Q: What does RPBE give for HfN (hafnium nitride) (space group #194)?
A: The electronic density of states near the Fermi level (within about 0.2 eV) is 0.234 states/eV per atom and the avg. Fermi velocity vF is 7.442 10⁵ m/s.

Task: estimate the DFT-PBEsol result for a (111)-oriented surface of cuprite (Cu2O) (film 4.9 angstroms in thickness).
Answer: surface energy γ 0.90 J/m2

Q: What does DFT-r2SCAN give for substitutional Sb on the Ge site (Sb_Ge) (next to 2 Ge and 6 Pt) in ordered PtGe0.375Si0.625 (space group #6) (substituted fraction x = 1/6)?
A: The electronic density of states near the Fermi level (within about 0.4 eV) is 0.274 states/eV per atom.

Q: What does SevenNet-0 (machine-learned potential) give for YSc4Ga2N7 (yttrium scandium gallium nitride) (space group #8)?
A: The maximum phonon frequency at Γ (simulation cell) is 652.2 1/cm.

Q: What does DFT (LDA) give for the (11-20) surface of InAlAsSb (space group R3m) (5.9 Å film)?
A: The electronic density of states near the Fermi level (within about 0.2 eV) is 0.382 states/eV per atom.

Task: estimate the DFT-PBE result for In3PAsSb (100) (space group #44) (film 8.7 angstroms in thickness).
Answer: conduction band minimum below the vacuum level 4.05 eV

Q: What does DFT-PBE give for a neutral Cr vacancy in CrN (space group I4/mmm) (32-atom cell)?
A: The electronic density of states near the Fermi level (within about 0.4 eV) is 0.650 states/eV per atom, the degree of spin polarisation around EF is 5.25 %, the net μ_spin per cell is 1.586 μ_B and the maximum site-projected spin moment is 1.986 μ_B.

Q: What does HSE06@PBE give for an atomically thin sheet of beta-InSe (thickness 1 layer)?
A: The calculated Eg^dir is 2.362 eV.
Experiment gives bulk InSe (P63/mmc) a band gap of 1.28 eV.

Q: What does DFT-HSE06 give for a neutral vacant H site (Va_H) in a sheet of ZrV2O6H2 (33-site supercell)?
A: The calculated HOMO-LUMO energy gap ΔEHL is 3.438 eV, the net μ_spin per cell is 1 μ_B and the maximum site-projected spin moment is 0.931 μ_B.

Task: estimate the DFT-r2SCAN result for a neutral vacant Zr site (Va_Zr) in rock-salt ZrN (in the zirconium-rich limit, using a cell of 32 atoms) (remark: doubtful).
Answer: E_f 2.91 eV

Task: estimate the DFT-PBE result for substitutional Ga on the Zn site (Ga_Zn) (site 2 of 5) in Cd2Zn5STe6 (space group #160) (dopant: Ga, 6.67%) (remark: doubtful: the moment doesn't fit the electron count, so bands are partly filled on this k-mesh).
Answer: net μ_spin per cell 0.847 μ_B and maximum site-projected spin moment 0.183 μ_B

Q: What does DFT-PBEsol give for Ta2O5 (tantalum oxide) (space group #65)?
A: The ΔHf is -2.91 eV/atom.
In experiments on Ta2O5 (phase not stated), the formation enthalpy is -2031.8 kJ/mol.